DFT results

HISS gives a neutral Sn vacancy (next to 3 In, 4 Ni and 2 Rh) in orthorhombic RhNi5In3Sn3 (Pmm2) (24-atom supercell) a density of states within about 0.4 eV of the Fermi energy of 0.361 states/eV per atom.

HSE06 predicts that neutral Ar at an interstitial site in trigonal NaSrCuF6 (P312) (27-atom supercell) has a calculated width of the largest electronic gap close to EF of 4.558 eV, a calculated energy gap between occupied and unoccupied states of 3.262 eV, a total spin moment per cell of 6 μ_B and a max. atomic spin moment ms of 1.222 μ_B.

GGA-PBEsol predicts that a neutral Ni vacancy in cubic NiSi2 (nickel disilicide) (Fm-3m) (supercell size: 24 atoms, chemical potential limit: Si-rich) has an E_form of 1.07 eV.

LDA predicts that the (11-20) facet of rhombohedral ordered CdS0.2Te0.8 (R3m) (9.0 Å thick layer) has a CBM depth below vacuum of 4.21 eV.

HSE06 predicts that a neutral Hf vacancy in a sheet of Hf2TiSe2Te4 (27-atom supercell, referenced to the pure elements) (remark: doubtful: it includes the strain energy of another functional's geometry) has an E_form of 5.50 eV.

r²SCAN predicts that rhombohedral Sc2Pd4ZnIn (R-3m) has a calculated E_gap of 0.00 eV.

GGA-PBEsol predicts that Pb at the Sb position (7-fold site) in monoclinic Ba5Sb4 (P2_1/c) (1 out of 16) (remark: doubtful: the moment doesn't fit the electron count, so bands are partly filled on this k-mesh) has a total spin moment per cell of 0.501 μ_B and a max. atomic spin moment ms of 0.195 μ_B.

TM predicts that a neutral Nb antisite on the Ti site (site 1 of 3) in tetragonal Ti3Ta2NbRu6 (P4mm) (24-atom supercell, referenced to the pure elements) (remark: doubtful: it includes the strain energy of another functional's geometry) has an E_form of 1.30 eV.

GGA-PBEsol predicts that a neutral Al vacancy in a sheet of CoAlCl6 (32-atom cell) (remark: doubtful) has a calculated width of the largest electronic gap close to EF of 0.753 eV.

HISS gives BaCdOPo (P63mc) a calculated smallest direct gap of 1.765 eV.

optB88-vdW predicts that Cd at the Sn position in hexagonal ZrIrSn (P-62c) (1 out of 12) (remark: doubtful: it includes the strain energy of another functional's geometry) has an energy of substitution of 0.44 eV.

r²SCAN-L gives cubic ordered Ta0.75Nb2.25Cr (Pm-3m) a density of states within about 0.4 eV of the Fermi energy of 1.250 states/eV per atom.

r²SCAN predicts that the (010) surface of YPtAg (Cmcm) (14.3 Å film) has an avg. NN distance rNN of 2.809 Å, a film thickness measured between the outermost atomic centers of 12.74 Å and a shortest interatomic distance of 2.740 Å.

r²SCAN predicts that Ni substituting for Rh (next to 4 Rh, 8 Ti and 2 V) in Ti6VRh5 (C2/m) (1 in 15) has a lattice parameter a of 4.316 Å, a lattice parameter b of 12.93 Å, a cell parameter along the c axis of 6.256 Å, an average nearest-neighbor distance at the 14-coordinate dopant site of 2.817 Å and a relative variation of the volume per atom of -0.496 %.

HISS gives neutral O at an interstitial site in monoclinic Fr2Na3Br5 (C2/m) (30-atom supercell) (remark: doubtful) a calculated width of the largest electronic gap close to EF of 3.403 eV.

GGA-PBEsol gives the (11-20) facet of hexagonal LiTaO2 (P6_3/mmc) (4.3 Å thick layer) a work function φ of 3.19 eV.

HSE06 gives the (010) facet of monoclinic Y3Co2Sn3 (C2/m) (10.8 Å thick layer) a calculated E_gap of 0.00 eV.

GGA-PBEsol gives a neutral Ag antisite on the S site (next to 2 Ag and 1 Sb) in triclinic AgSbS2 (silver antimony disulfide) (P-1) (32-atom supercell) a mean radial displacement of the defect's first coordination shell (positive outward) of -0.029 Å and a maximum atomic displacement in the host lattice of 0.762 Å.

DD-RSH-CAM gives Pt substituting for Ge in alpha-cristobalite GeO2 (P41212) (1 in 8) (remark: doubtful) a calculated width of the largest electronic gap close to EF of 4.699 eV. Measurements on undoped GeO2 (rutile, P42/mnm) find a band gap of 4.6 eV.

r²SCAN gives the (010) surface of In5N2As2Sb (Cm) (8.0 Å film) a valence band maximum below the vacuum level of 4.96 eV.

SOGGA predicts that tetragonal Ti5Pd (P4/mmm) has a density of states within about 0.4 eV of the Fermi energy of 1.311 states/eV per atom.

evGW0@r²SCAN gives alpha-lithium magnesium nitride (F-43m) a calculated E_gap of 3.80 eV. Measurements on LiMgN (alloy, Fm-3m) find a band gap of 3.2 eV (photoacoustic spectroscopy).

r²SCAN+D3(BJ) predicts that Se substituting for Br in K2PtBr4 (P4/mmm) (1 in 16) (remark: doubtful) has a calculated width of the largest electronic gap close to EF of 0.837 eV.

r²SCAN+rVV10 gives monoclinic Co9PdB4P2 (C2/m) (distant pair) a density of states within about 0.4 eV of the Fermi energy of 0.569 states/eV per atom, a DOS spin polarization near EF of -33.14 %, a total spin moment per cell of 19.39 μ_B and a max. atomic spin moment ms of 1.130 μ_B.